First-principles data

compound; symmetry; system; functional; result; experimental value
SnVO4; Cmmm; (021) surface; r2SCAN; workfunction 4.8 eV; -
Rb2HgSnS4; C2; -; r²SCAN+rVV10; net magnetization 0.0 μ_B/atom; -
rock-salt PbSe; Fm-3m; -; r²SCAN+rVV10; atomic volume 29 Å3/atom; volume = 28.71 Å³/atom (diffraction)
Sc2TeS2; Fddd; -; r2SCAN; atomic volume 24 Å3/atom; -
TiTaRu2; Fm-3m; -; the RPA on formation and cohesion (on r²SCAN's orbitals); RPA cohesive energy 7.00 eV atom⁻¹; -
TaMnP; Pnma; -; the RPA on a reaction (on r²SCAN's orbitals); average potential for lithium uptake down to 0.05 V in the random phase approximation 0.46 V; -
ordered K0.2Na0.8Cl; R-3m; -; the RPA on the volume (on PBEsol's orbitals); volume in the random-phase approximation 23.30 Å3/atom; -
ordered Sr0.5Ca0.5AlSiN3; P1; -; HSE06; calculated band gap E_g 4.6 eV; -
Sm4InS2; Cmcm; (012) surface; r²SCAN+rVV10; γ_surf 1.2 J/m^2; -
TcCo4Sn6; I-42m; -; r2SCAN; atomic volume 18 Å3/atom; -
AgCuZnGeTe4; I-4; -; r2SCAN; "ρ 5.91 g/cm³; energy relative to competing phases 3 meV atom⁻¹; energy of cohesion 2.88 eV atom⁻¹"; -
ordered Mg0.25Zn0.75Te; I-42m; -; r²SCAN+rVV10; atomic volume 29 Å3/atom; -
chalcopyrite ZnSnP2; -; -; HSE06; calculated direct band gap 1.73 eV; band gap = 1.66 eV (chalcopyrite, at Γ)
FeP4O11; P-1; -; r²SCAN+U; calculated direct band gap 3.33 eV; -
Tl2MnSnTe4; I-42m; -; r²SCAN+rVV10; atomic volume 32 Å3/atom; volume = 31.72 Å³/atom (175 K, diffraction)
Ba(BrO3)2·H2O; C2/c; -; diffusion Monte Carlo on cohesion (with LDA's fixed nodes, against r²SCAN); ΔE_coh (DMC − DFT) -0.07 eV atom⁻¹; -